Calculated properties

According to r2SCAN+rVV10, spinel CdY2Se4 (space group Fd-3m) has a volume of 28.5 Å^3/atom.

According to r2SCAN meta-GGA, sodium titanium oxide (NaTi2O3) (space group P-3m1) has a volume of 10.4 Å^3/atom.

Experimentally, Tb3InN (Pm-3m) has a volume of 22.29 Å³/atom (diffraction). According to r2SCAN meta-GGA, terbium indium nitride (Tb3InN) (space group Pm-3m) has a volume of 22.4 Å^3/atom.

At the r2SCAN meta-GGA level, calcium silver antimonide (CaAg4Sb2) (space group R-3m) shows a volume of 22.3 Å^3/atom.

At the r2SCAN+rVV10 level, sulphotsumoite (Bi3Te2S) shows a volume of 32.4 Å^3/atom.

According to r2SCAN+rVV10, thallium lutetium telluride (TlLuTe2) (space group R-3m) has a volume of 38.1 Å^3/atom.

At the r2SCAN meta-GGA level, strontium magnesium tungsten oxide (Sr2MgWO6) (space group I4/m) shows a volume of 12.4 Å^3/atom.

According to r2SCAN meta-GGA, sodium strontium iridium hydride (NaSrIrH6) (space group F-43m) has a volume of 11.5 Å^3/atom.

According to DFT (PBE), Nb2Pd2Zn (space group I4/mmm) has a volume of 16.0 Å^3/atom.

According to r2SCAN meta-GGA, Cr2(CN2)3 (space group R-3c) has a volume of 11.1 Å^3/atom.

According to r2SCAN meta-GGA, praseodymium scandium rhodium oxide (Pr4Sc5Rh7O24) (space group P2_1) has a volume of 11.4 Å^3/atom.

In experiments on ZnCN2 (I-42d), the volume is 13.16 Å³/atom (293 K, diffraction). According to r2SCAN meta-GGA, ZnCN2 (space group I-42d) has a volume of 13.1 Å^3/atom.

According to r2SCAN+rVV10, VOBr2 (space group Immm) has a volume of 20.7 Å^3/atom.

At the r2SCAN meta-GGA level, Bi2SrSb2O9 (space group I4/mmm) shows a volume of 13.3 Å^3/atom.

According to DFT (PBE), calcium copper iodide (Ca2Cu2I) (space group P-6m2) has a volume of 26.4 Å^3/atom.

At the r2SCAN meta-GGA level, InCsSiS4 (space group I222) shows a volume of 32.6 Å^3/atom.

At the DFT (PBE) level, CaMgFeH6 (space group F-43m) shows a volume of 8.4 Å^3/atom.

At the r2SCAN+D4 level, Ga4P3SCl (space group Pmn21) shows a volume of 21.6 Å^3/atom.

According to r2SCAN+rVV10, MgRbPSe4 (space group I222) has a volume of 30.9 Å^3/atom.

According to r2SCAN+rVV10, Ta2ScC2N (space group P4/nmm) has a volume of 11.1 Å^3/atom.

At the r2SCAN meta-GGA level, NbRh2B2 (space group Imm2) shows a volume of 11.3 Å^3/atom.

Experimentally, TbAs (Fm-3m) has a volume of 24.73 Å³/atom (diffraction). At the r2SCAN+rVV10 level, NaCl-type TbAs shows a volume of 24.5 Å^3/atom.

At the HSE06+D3 level, Zn4LiAsSe3 (space group P6_3mc) shows a volume of 20.4 Å^3/atom.

According to r2SCAN+rVV10, SnPd2Te3Se3 (space group R3) has a volume of 23.9 Å^3/atom.

According to HSE06 hybrid DFT, InAlO3 (space group P63/mmc) has a volume of 10.8 Å^3/atom.

According to r2SCAN meta-GGA, iridium osmium oxide (IrOsO4) (space group I4_1md) has a volume of 10.6 Å^3/atom.

At the r2SCAN meta-GGA level, zirconium cadmium carbide (Zr3CdC) (space group Pm-3m) shows a volume of 19.0 Å^3/atom.

According to r2SCAN meta-GGA, intermetallic Ca2PdPt2 (space group Immm) has a volume of 20.9 Å^3/atom.

Experimentally, PbClF (P4/nmm) has a volume of 20.40 Å³/atom (diffraction). According to r2SCAN+rVV10, matlockite (PbClF) (space group P4/nmm) has a volume of 20.0 Å^3/atom.

At the r2SCAN meta-GGA level, Zn3Mg2Si4As9 (space group C2) shows a volume of 22.4 Å^3/atom.

At the r2SCAN+rVV10 level, Ti5AlC3H (space group R3m) shows a volume of 11.5 Å^3/atom.

At the r2SCAN meta-GGA level, Ti3Sr2Ba2GeO12 (space group Pn-3m) shows a volume of 12.2 Å^3/atom.